Within GGA-PBE, Cs3Nb2AsSe11 in Cc, No. 9 is found to have an average volume per atom of 34 Å³ per atom. Experiment gives it a volume of 31.08 Å³/atom (diffraction).
Within AM05, NdAlGe in I41md is found to have an average volume per atom of 22 Å³ per atom.
Pb2Nb2O3(SeO3)4 in C2/c, No. 15 was studied in GGA-PBEsol, where its average volume per atom equals 16 Å³ per atom. In the lab, it shows a volume of 15.45 Å³/atom (293 K, diffraction).
europium cadmium phosphide (EuCd2P2) in P-3m1, No. 164 was studied in revPBE, where its average volume per atom equals 24 Å³ per atom.
pyrite-type OsSe2 was studied in RPBE, where its average volume per atom equals 18 Å³ per atom. In the lab, OsSe2 (Pa-3) shows a volume of 17.52 Å³/atom (diffraction).
potassium niobium oxide (KNb3O8) in Cmcm, No. 63 was studied in MS2, where its average volume per atom equals 15 Å³ per atom. In experiments on it, the volume is 14.91 Å³/atom (diffraction).
Within PBE0, Pb4FeSb6S14 in P21/c is found to have an average volume per atom of 25 Å³ per atom. Experiment gives it a volume of 23.81 Å³/atom (diffraction).
yttrium gold germanide (YAuGe) in P6_3mc, No. 186 was studied in r2SCAN+D4, where its average volume per atom equals 21 Å³ per atom. In the lab, it shows a volume of 20.52 Å³/atom (diffraction).
iron molybdenum oxide (Fe2Mo3O8) in P6_3mc, No. 186 was studied in GGA-PBE, where its average volume per atom equals 11 Å³ per atom. In the lab, Fe2Mo3O8 (P63mc) shows a volume of 11.20 Å³/atom (diffraction).
Within r2SCAN+rVV10, ThSi2-type BaGe2 is found to have an average volume per atom of 28 Å³ per atom. As measured, BaGe2 (I41/amd) has a volume of 27.93 Å³/atom (diffraction).
MnP-type PtGe was studied in r²SCAN, where its average volume per atom equals 16 Å³ per atom. Experimentally, it has a volume of 16.08 Å³/atom (diffraction).
orthorhombic FeTe2 was studied in GGA-PBEsol, where its average volume per atom equals 20 Å³ per atom. Measurements on it find a volume of 21.44 Å³/atom (diffraction).
anatase (TiO2) was studied in AM05, where its average volume per atom equals 11 Å³ per atom. In experiments on TiO2 (I41/amd), the volume is 11.37 Å³/atom (298 K, diffraction).
Within r²SCAN, Ni2NbAl intermetallic in Fm-3m, No. 225 is found to have an average volume per atom of 13 Å³ per atom.
Within vdW-DF-cx, mercury indium sulfide (HgIn2S4) in Fd-3m, No. 227 is found to have an average volume per atom of 23 Å³ per atom. Experiment gives HgIn2S4 (Fd-3m) a volume of 22.57 Å³/atom (diffraction).
Within LDA, iridium selenide (IrSe2) in Pnma, No. 62 is found to have an average volume per atom of 19 Å³ per atom. When it is measured, the volume is 19.35 Å³/atom (diffraction).
Mo was studied in PBEsol, at 300 K with vibrations, on the crystal relaxed again in that, where its average volume per atom equals 15 Å³ per atom. As measured, it has a volume of 15.58 Å³/atom (diffraction).
NaCl-type BaS was studied in r²SCAN, where its average volume per atom equals 34 Å³ per atom. Experimentally, BaS (Fm-3m) has a volume of 32.58 Å³/atom (diffraction).
Within LDA, cubic BaSnO3 in Pm-3m is found to have an average volume per atom of 14 Å³ per atom. In experiments on it, the volume is 13.87 Å³/atom (diffraction).
Within r2SCAN+rVV10, SrZrO3 in Pnma is found to have an average volume per atom of 14 Å³ per atom. Measurements on it find a volume of 13.79 Å³/atom (diffraction).
Within GGA-PBEsol, CrSb2 in Pnnm is found to have an average volume per atom of 22 Å³ per atom. As measured, it has a volume of 22.59 Å³/atom (diffraction).
uranium silicide (USi3) in Pm-3m, No. 221 was studied in rev-vdW-DF2, where its average volume per atom equals 16 Å³ per atom. As measured, it has a volume of 16.36 Å³/atom (diffraction).
B20 MnSi was studied in HSE06+D3, where its average volume per atom equals 12 Å³ per atom. When MnSi (P213) is measured, the volume is 11.82 Å³/atom (diffraction).
spinel LiTi2O4 in Fd-3m, No. 227 was studied in MS2, where its average volume per atom equals 10 Å³ per atom. In experiments on it, the volume is 10.55 Å³/atom (diffraction).